With DFT (PBEsol), we obtain for GaAl3Ta4Zr4 (Amm2) a volume of 18.9 Å³/atom.
Calculations on rock-salt SrO (Fm-3m) (-0.5% uniaxial strain along [110]) with DFT (r2SCAN) yield a strain energy E_s of 0.240 meV atom⁻¹ and an applied uniaxial stress (σ > 0 for tension) of -0.729 GPa.
Calculations on Mn2CoSn (F-43m) (+2% biaxial strain in the (111) plane, other dimensions held) with AM05 (remark: doubtful: the run may have ended in a false, metastable or unconverged electronic or spin state) yield a net magnetization of 2.04 μ_B/atom. In experiments on unstrained Mn2CoSn (F-43m), the saturation moment per atom is 0.745 μB (polycrystal, 5 K, SQUID).
With MACE-MPA-0 (machine-learned potential), we obtain for Sn3GeSi (R3m) (sheared by +1.8% between the [1-100] and [0001] axes) a strain energy E_s of 0.370 meV atom⁻¹ and a τ of 0.221 GPa.
With hybrid DFT (HSE06), we obtain for In2GeBr2I2 (C2/m) a computed lowest direct bandgap of 1.647 eV.
Calculations on Mg3CdS3Se (Cm) with vdW-DF3-opt1 yield an E_f of -1.31 eV per atom.
With DFT (PBEsol), we obtain for MgGeN2 (R3m) (+0.5% strain applied along the [0001] axis) a volume of 12.0 Å³/atom.
With rigid-ion Morse (force field), we obtain for Sr3BaO4 (Cmmm) a volume of 17.9 Å³/atom.
With DFT (PBEsol), we obtain for Pt2W (Immm) (+2% (001) biaxial strain) (remark: without LO-TO splitting) a top zone-centre optical mode of 192 1/cm.
With SevenNet-l3i5 (machine-learned potential), we obtain for Pb2ZnCdSb4 (I-4) a volume of 36.4 Å³/atom.
Calculations on Ni2PdRhGe2 (P4mm) with DFT (r2SCAN) yield a unit-cell edge length a of 3.557 Å, a unit-cell edge length c of 6.242 Å, a crystal density of 9.922 g/cc, an average nearest-neighbor distance ⟨d_NN⟩ of 2.391 Å and a mean Pd–neighbor distance (13 nearest neighbors) of 2.814 Å.
With hybrid DFT (HSE06), we obtain for Mo4InC2As (P-6m2) a density of states within about 0.2 eV of the Fermi energy of 0.474 states/eV per atom.